As measured, PbBr2 (Pnma) has a band gap of 4.1 eV (8 K, two-photon excitation spectroscopy). According to HSE06, PbBr2 [R-3m] has a theoretical band gap of 3.37 eV.